Computed values

PBEsol run on Ti2Si3C5 [P3m1, trigonal], at 20 GPa finished: change in volume = -8.251 %
MACE-MPA-0 (machine-learned potential) run on cubic FeLaO3, at 7.5 GPa finished: volume = 12 Å³/atom; vs experiment: FeLaO3 (Pnma) at ambient pressure: volume 12.14 Å³/atom (275 K, diffraction)
r2SCAN run on rutile (TiO2), +2.4% biaxial strain in the (110) plane (remark: doubtful) finished: mean electron mass = 0.91 m_e; vs experiment: unstrained TiO2 (anatase, I41/amd): electron mass 1 m_e (approximate)
PBE run on rock-salt PbTe [Fm-3m], +0.5% uniaxial strain along [001] finished: lowest optical phonon at the zone centre (negative if imaginary) = 15.41 cm⁻¹
PET-OMat-S (machine-learned potential) run on FePtNi2 [Pmmm], +2.4% biaxial strain in the (001) plane, other dimensions held finished: energy relative to the unstrained cell = 18.45 meV/atom, mean in-plane stress, positive in tension = 9.371 GPa
PET-OMat-S (machine-learned potential) run on YBr3 [Pm-3m, cubic] finished: shear modulus (Hill average) = 13.92 GPa, Young's modulus (Hill average) = 35.99 GPa, elastic constant C11 = 74.77 GPa, elastic constant C12 = 6.11 GPa, elastic constant C44 = 6.80 GPa
PBEsol run on SnSi3CGe3 [Cm, monoclinic], +1% uniaxial strain along [100] finished: lattice constant a = 7.739 Å, lattice constant b = 7.597 Å, lattice constant c = 6.487 Å, density = 4.635 g/cm³, mean distance to the nearest neighbour = 2.141 Å, shortest distance from Sn to its first shell of neighbours = 2.257 Å
PBE run on Sc2CN [R-3m, rhombohedral] finished: elastic constant C13 = 102.3 GPa, elastic constant C33 = 315.7 GPa, elastic constant C44 = 114.8 GPa, Poisson's ratio (Hill average) = 0.273, longitudinal speed of sound in a polycrystal = 8.660 km/s, transverse speed of sound in a polycrystal = 4.840 km/s